formula & symmetry & system & experiment & method & remark & result \\
\hline
ScAgTe2 & P3m1 & - & - & PET-OMat-S (machine-learned potential) & - & ΔH$_{f}$ -0.77 eV atom⁻¹ \\
NiPd$_{3}$Si$_{8}$ & Pm$\bar{3}$m, #221 & - & - & HSEsol & doubtful: it includes the strain energy of another functional's geometry & ΔH$_{mix}$ relative to NiSi$_{2}$ (Fm$\bar{3}$m) and PdSi$_{2}$ (Fm$\bar{3}$m) 11.44 meV per atom \\
CaLaPdAg & Amm2 & - & - & PBEsol & - & ΔH$_{f}$ -0.51 eV atom⁻¹ \\
LiAgMoO$_{4}$ & I$\bar{4}$, #82 & - & - & PBEsol & - & static relative permittivity 6.5 \\
SnPbGe$_{2}$ & P$\bar{4}$m2, #115 & - & - & PET-OMAD-S (machine-learned potential) & - & bulk modulus 44 GPa \\
CGe$_{2}$Si$_{5}$ & P3m1, #156 & - & - & MACE-MPA-0 (machine-learned potential) & without LO-TO splitting & ω$_{max}$(Γ) 473 cm⁻¹ \\
Ba$_{2}$CdTeO$_{6}$ & R$\bar{3}$, #148 & +2.4% biaxial strain in the (0001) plane & unstrained Ba2CdTeO6 (I4/m): band gap = 3.3 eV (powder, diffuse reflectance) & TASK & - & calculated minimum direct energy gap 2.428 eV \\
Mg$_{2}$HgP$_{2}$ & P3m1, #156 & - & - & PBEsol & - & single-crystal elastic constant C33 105.8 GPa; single-crystal elastic constant C44 24.88 GPa; isotropic Poisson ratio (VRH) 0.329; v$_{L}$ (polycrystal) 4.359 km s⁻¹; speed of sound (shear waves, polycrystal) 2.203 km s⁻¹; Debye temperature from elastic wave velocities 272.5 K \\
ordered Cs$_{0.5}$K$_{0.5}$NaTe & P4mm, #99 & - & - & PBEsol & - & single-crystal elastic constant C13 13.47 GPa; single-crystal elastic constant C33 24.15 GPa; single-crystal elastic constant C44 6.38 GPa; isotropic Poisson ratio (VRH) 0.300; v$_{L}$ (polycrystal) 2.788 km s⁻¹; speed of sound (shear waves, polycrystal) 1.491 km s⁻¹ \\
PdCu$_{3}$ & I4/mmm, #139 & - & - & PBEsol & - & lowest Γ-point phonon frequency excluding acoustic modes (imaginary reported as negative) 153.9 cm⁻¹; basal-plane ρ$_{e}$-ph at 300 K 2.282 micro-ohm cm; phonon-limited electrical resistivity ρ$_{c}$ at 300 K 1.923 micro-ohm cm; electron-phonon coupling constant λ 0.098; 300 K electron mean free path 41.40 nm \\
rhodium(III) bromide & C2/m, #12 & - & - & HSE06 & - & calculated minimum direct energy gap 2.638 eV \\
rubidium hexafluorotungstate(V) & R$\bar{3}$, #148 & - & - & HSE06 & doubtful: the cells may be in different spin or electronic states, so their differences needn't come from the stated change & electronic DOS in a window of about ±0.2 eV centered on the Fermi energy 0.665 states/eV per atom \\
Y$_{2}$SnSe$_{4}$ & C2/m, #12 & - & - & optB88-vdW & - & volume per atom 30.2 Å3/atom \\
AlB2-type titanium diboride & - & -2.25% uniaxial strain along [11-20], other dimensions held & - & CHGNet 0.3.0 (machine-learned potential) & - & elastic strain energy 5.637 meV per atom; σ (uniaxial, tension positive) -9.612 GPa \\
GaAl4N5 & Imm2 & - & - & r2SCANh & - & calculated minimum direct energy gap 4.472 eV \\
SrBi$_{2}$Sc$_{2}$O$_{7}$ & R32, #155 & - & - & r2SCAN+D3(BJ) & - & lowest Γ-point phonon frequency excluding acoustic modes (imaginary reported as negative) -48.74 cm⁻¹; average ε$_{∞}$ 3.638; polarization-averaged long-wavelength refractive index 1.907; signed birefringence (n$_{ε}$ − n$_{ω}$) -0.132 \\
Zr$_{3}$SSe$_{5}$ & P3m1, #156 & -1% biaxial strain in the (0001) plane & - & r2SCAN+D3(BJ) & - & lowest Γ-point phonon frequency excluding acoustic modes (imaginary reported as negative) 21.60 cm⁻¹ \\
O1-nickel dioxide & P$\bar{3}$m1, #164 & +4.5% shear strain between [11-20] and [0001] & - & r2SCAN+D3(BJ) & - & lowest Γ-point phonon frequency excluding acoustic modes (imaginary reported as negative) 531.2 cm⁻¹ \\
vacancy-ordered double perovskite cesium hexabromostannate & Fm$\bar{3}$m, #225 & - & - & HSE06 & - & calculated VBM–CBM gap 2.73 eV \\
SrCaAuAs & F$\bar{4}$3m, #216 & - & - & PBEsol & doubtful: the gap is so narrow that the bands may be inverted & directional harmonic mean hole mass ⟨1/m$_{h}$*⟩⁻¹ 0.119 m₀ \\
K$_{2}$NaVO$_{8}$ & I$\bar{4}$2m, #121 & - & - & r²SCAN & - & static relative permittivity 16.5 \\
PbZnS$_{2}$ & Pmn2$_{1}$, #31 & - & - & PBEsol & - & static relative permittivity 13.8 \\
Ag2Ga2STe3 & C2 & at 1.5 GPa & - & WC & - & volume per atom 26.8 Å3/atom \\
anatase-type zirconia & - & - & ZrO2 (monoclinic, P21/c): highest zone-centre phonon = 757 cm⁻¹ (highest Raman-active mode, Raman spectroscopy) & r2SCAN+D3(BJ) & without LO-TO splitting & ω$_{max}$(Γ) 625 cm⁻¹ \\
Ti$_{2}$Co & I4/mcm, #140 & - & - & PBEsol & without LO-TO splitting & ω$_{max}$(Γ) 296 cm⁻¹ \\
KAgTe & P4/nmm & - & - & BEEF-vdW & - & directional harmonic mean hole mass ⟨1/m$_{h}$*⟩⁻¹ 0.375 m₀ \\
ScHfRuFe & F-43m & - & - & PBEsol & - & electronic DOS in a window of about ±0.2 eV centered on the Fermi energy 0.884 states/eV per atom; mean Fermi speed 3.688 10⁵ m/s; G$_{Hill}$ 78.61 GPa; Hill-averaged Young's modulus 204.7 GPa; single-crystal elastic constant C11 311.9 GPa; single-crystal elastic constant C12 102.6 GPa \\
AgCuAu₂Ba₄As₄ & Imm2 & - & - & r²SCAN & - & average distance from Ag to its 3 nearest neighbors 2.693 angstrom \\
SrB$_{2}$PtO$_{6}$ & R$\bar{3}$, #148 & at 8 GPa & - & PBEsol & - & static relative permittivity 8.4 \\
ordered Sr$_{2}$Zn$_{0.5}$Cd$_{0.5}$Bi$_{2}$ & Cm, #8 & - & - & r2SCAN+D3(BJ)-ATM+SOC & - & volume per atom 34.2 Å3/atom \\
AgAlB4 & Immm & - & - & r2SCAN+D3(BJ) & - & electronic DOS in a window of about ±0.2 eV centered on the Fermi energy 0.174 states/eV per atom \\
ordered Hf$_{0.5}$Zr$_{0.5}$GeSb & Imma, #74 & - & - & mBEEF & - & volume per atom 20.4 Å3/atom \\